Calculated properties

Ti₃TaNb₂C₆ (P-6), constrained to the V₃TaNb₂C₆ lattice / DFT-LDA / electronic density of states near the Fermi level (within about 0.4 eV): 0.669 states/eV per atom
ScNbO₄ (P-4m2), under 2 GPa pressure / GLLB-SC (remark: doubtful) / conduction-band effective mass: 0.94 mₑ
LaAlO3 (I4/mcm), +1% uniaxial strain along [001] / PET-MAD-S 1.6 (machine-learned potential) / strain energy per atom: 0.806 meV per atom / σ (uniaxial, tension positive): 2.360 GPa
WMo₃S₈ (Pmm2), +1.5% (010) biaxial strain / PBE+D3(BJ) / strain energy per atom: 6.457 meV per atom / average in-plane stress (tensile positive): 4.088 GPa
HfZrN₂ (P-6m2), +1.5% (10-10) biaxial strain / GGA-PBEsol / volume: 12 Å³ per atom
W₄Cr₃ (C2/m) / r2SCAN meta-GGA / calculated E_gap: 0.0 eV
NaCl-type NdTe / r2SCAN meta-GGA / electronic density of states near the Fermi level (within about 0.2 eV): 2.131 states/eV per atom / average electron speed at the Fermi level: 1.266 10⁵ m/s / spin polarization around the Fermi energy: 86.26 % / maximum local spin moment: 3.098 μB [experimental value: ordered moment = 1.1 μB (cubic, for Nd, 4.2 K)]
TaVSe₅ (I4mm), under 3 GPa pressure / MACE-MPA-0 (machine-learned potential) / volume: 35 Å³ per atom
Pd (Fm-3m) / r2SCAN meta-GGA / a-axis length: 3.908 Å / ρ_calc: 11.84 g/cm^3 / average nearest-neighbor distance: 2.764 Å [experimental value: a = 3.891 Å (fcc), density = 12.02 g/cm³ (wrought metal)]
PtNi₃SiGe₃ (Pm) / r2SCAN meta-GGA / electronic density of states near the Fermi level (within about 0.2 eV): 0.313 states/eV per atom
ZrSi (Cmcm) / PET-OMat-S (machine-learned potential) / volume: 21 Å³ per atom [experimental value: volume = 17.49 Å³/atom (diffraction)]
Sr2ZrSnO6 (P4/m), -1% biaxial strain in the (110) plane / GGA-PBEsol / conduction-band effective mass: 0.45 mₑ
MoReS2Te2 (Imm2), -1% biaxial strain in the (010) plane / r2SCAN meta-GGA / volume: 22 Å³ per atom
GaBPSb (R3m) / GGA-PBE / electronic density of states near the Fermi level (within about 0.2 eV): 0.346 states/eV per atom / average electron speed at the Fermi level: 9.090 10⁵ m/s
NbCrSe2 (P-6m2), +1% biaxial strain in the (10-10) plane / GGA-PBEsol (remark: not the ground state) / c-axis lattice parameter: 8.336 Å / ρ_calc: 6.088 g/cm^3 / average nearest-neighbor distance: 2.506 Å / distance from niobium to the closest atom in its first coordination shell: 2.574 Å / distance from niobium to the furthest atom in its first coordination sphere: 2.583 Å / strain perpendicular to the (10-10) plane: -0.484 %
CoMnFeO₄ (C2/c) / PBE+U / volume: 11 Å³ per atom
Mo₄SSe₇ (P3m1) / HSE06@PBE / calculated E_gap: 1.1 eV
FeZn13 (C2/m), +1.5% shear strain between [100] and [010] / GGA-PBEsol / average nearest-neighbor distance: 2.526 Å / distance from iron to the closest atom in its first coordination shell: 2.506 Å / distance from iron to the furthest atom in its first coordination sphere: 2.564 Å
WMoTe₄, atomically thin sheet / RPBE / IP: 4.7 eV
ScGaAlN3 (P3m1) / GW (G0W0 from PBE) / calculated E_gap: 2.5 eV
MoTi₃Nb₂N₆ (P4/mmm) / r2SCAN meta-GGA / ΔH_f: -1.4 eV per atom
SnCuO₂ (Pm) / GGA-PBE / electronic density of states near the Fermi level (within about 0.4 eV): 0.382 states/eV per atom
GeSb₂Te₄ (I-4m2) / PET-OMAD-S (machine-learned potential) / volume: 31 Å³ per atom
HfSnSe₄, atomically thin sheet, uniaxially strained by +2% along a shortest lattice vector / GGA-PBE / in-plane lateral strain: -0.811 %
Gd6Ni2Ga (Immm) / PBE+U / maximum local spin moment: 7.020 μB
Hf₂N₂O (C2/c), -2% (001) biaxial strain / GGA-PBEsol / calculated E_gap: 2.0 eV
PbSnGe₂ (P3m1) / GGA-PBE / electronic density of states near the Fermi level (within about 0.4 eV): 0.146 states/eV per atom
Ba₃SrSn₂O₈ (Amm2) / r2SCAN meta-GGA / conduction-band effective mass: 0.39 mₑ
tetragonal WSi₂, ε_[001] = -1.2%, uniaxial / GGA-PBE / lowest Γ-point phonon frequency excluding acoustic modes (imaginary reported as negative): 253.5 cm^-1
Bi2Sb2S3Te2Se, sheet / HSE06@PBE / calculated E_gap: 1.3 eV
Al₃As₂Sb (P3m1) / GGA-PBE (remark: doubtful) / conduction-band effective mass: 0.11 mₑ
B1 AlN / DFT-LDA / calculated E_g (direct): 6.136 eV [experimental value: AlN (F-43m): smallest direct gap = 5.93 eV (film, spectroscopic ellipsometry)]